Crystal & Symmetry & System & Theory & Result & lab value \\
\hline
Ir$_2$BeSi & Fm$\bar{3}$m, #225 & - & r2SCAN & net spin moment 0.00 μB per atom & - \\
B2 MgRh & - & - & PBE & density ρ 6.94 g cm⁻³; decomposition energy (negative if stable) -75 meV per atom; cohesive energy (E$_{coh}$) 4.05 eV/atom; DOS at E$_F$ 0.56 per eV per atom & - \\
β-tungsten carbide(100) slab & - & - & r2SCAN+rVV10 & γ$_{surf}$ 1.28 J/m² & WC (P-6m2): mean surface energy = 2.8 J/m² \\
KBrCl2 & Pnma & - & r2SCAN+rVV10 & net spin moment 0.00 μB per atom & - \\
PtAu$_5$Cd & Cm, #8 & - & r2SCAN & average volume per atom 17.4 Å³ per atom & - \\
Ba$_2$PtBi & Fm$\bar{3}$m, #225 & - & r2SCAN & density ρ 8.24 g cm⁻³; decomposition energy (negative if stable) 315 meV per atom; cohesive energy (E$_{coh}$) 3.75 eV/atom; DOS at E$_F$ 0.83 per eV per atom & - \\
WS2, doped with 10^18.4 cm⁻³ Sb, grown at 650 °C with anion share 0.3 & - & - & VASP (PBEsol with hybrid band edges) & log₁₀ of the free-hole density n$_h$ in cm⁻³ 16.07; thermodynamic supersaturation 0.971 eV & - \\
Al2O3: the α-Al2O3(0001) surface with 1 Cl, 1 F and 2 H added, and 1 O removed, structure b498be & - & - & our DFT code (PBEsol) & energy referenced to the starting point -0.09 eV & - \\
Ca2Zr3N4 & R-3m & - & r2SCAN & average volume per atom 14.8 Å³ per atom & - \\
KLiPt & P4/nmm, #129 & - & r2SCAN+rVV10 & density ρ 5.87 g cm⁻³; decomposition energy (negative if stable) 246 meV per atom; cohesive energy (E$_{coh}$) 3.04 eV/atom & - \\
SrNiF$_6$ & R$\bar{3}$m, #166 & - & r2SCAN+U & average volume per atom 12.1 Å³ per atom & volume = 12.02 Å³/atom (diffraction) \\
LuB(010) slab & Cmcm, #63 & - & PBE & γ$_{surf}$ 0.83 J/m² & - \\
PdHfF$_6$ & R$\bar{3}$, #148 & - & HSE06 & theoretical bandgap 4.40 eV & - \\
10^20.2 cm⁻³ Al-doped 4H-SiC from growth at 2200 °C and anion share 1 & - & - & HSE06 with charged-cell correction & acceptor ionisation energy 0.213 eV & - \\
Th2GaAs & P4/mmm & (001) surface & RPBE & DFT-RPBE N$_2$ dissociation barrier starting from the gas-phase molecule 0.28 eV; activation barrier E$_a$ for N$_2$(ads) dissociation calculated with the RPBE functional 0.48 eV; RPBE transition-state energy for N$_2$ dissociation 0.19 eV; RPBE molecular adsorption energy of N$_2$ -0.29 eV; DFT-RPBE energy of side-by-side N$_2$ dissociation products -1.86 eV & - \\
Ba$_2$Sb(110) slab & I4/mmm, #139 & - & r2SCAN+rVV10 & work function Φ 1.97 eV & - \\
Nb$_3$Ir & Pm$\bar{3}$n, #223 & - & r2SCAN & net spin moment 0.00 μB per atom & - \\
orthorhombic sodium fluoborate & - & - & HSE06 & theoretical direct band gap 10.84 eV & - \\
InZrTe$_2$ & R3m, #160 & - & r2SCAN+rVV10 & average volume per atom 29.1 Å³ per atom & - \\
EuAlSiH & P3m1 & - & the Hubbard-I limit (on PBEsol, with multiplets scaled to measurement) & valency of the f-element ion within the Hubbard-I approximation 2 & - \\
CsRb$_2$TlV$_2$O$_6$F$_2$ & P$\bar{3}$m1, #164 & - & r2SCAN & ΔH$_f$ -2.49 eV/atom & - \\
TlPb$_2$O$_2$Cl$_3$ & C2/m, #12 & - & optB86b-vdW & density ρ 6.90 g cm⁻³; decomposition energy (negative if stable) 22 meV per atom & - \\
fluorite-type LaH2 & Fm-3m & (111) surface & r2SCAN+rVV10 & γ$_{surf}$ 0.80 J/m² & - \\
YAuSi(10$\bar{1}$2) slab & P6$_3$mc, #186 & - & PBE & γ$_{surf}$ 1.09 J/m² & - \\